compound	space group	case	theory	remark	result	observed
Pb2Mg2SSe3	P4mm	-	r2SCAN	-	computed E_gap 1.35 eV	-
AlCd₄O₇Sc	P6₃/mmc, no. 194	-	PBEsol	-	ΔE_f -1.85 eV atom⁻¹	-
CO2	R-3m	at 1.5 GPa	HSE06+D3	-	cell volume per atom 13.4 Å^3/atom	CO2 (Pa-3) at ambient pressure: volume 14.82 Å³/atom (150 K, diffraction)
AgAuNi₂Pb₄	P2/m, no. 10	-	r2SCAN+rVV10	doubtful	average DOS within approximately ±0.2 eV of the Fermi level 0.554 states/eV per atom	-
PS₆SbSn	R3, no. 146	-	r2SCAN	-	electron band mass 0.33 m₀	-
BaAgCl6	C2/m	-	PET-MAD-S 1.6 (machine-learned potential)	without LO-TO splitting	highest optical phonon frequency at Γ 268 cm⁻¹	-
Zr4Pt2NiPd	P1	P1 order with 67% unlike pairs	r2SCAN	-	average DOS within approximately ±0.4 eV of the Fermi level 0.746 states/eV per atom; E − E(Pm ordering) -1.982 meV/atom	-
AuSbAs	P213	-	SCAN	-	average DOS within approximately ±0.4 eV of the Fermi level 0.387 states/eV per atom	-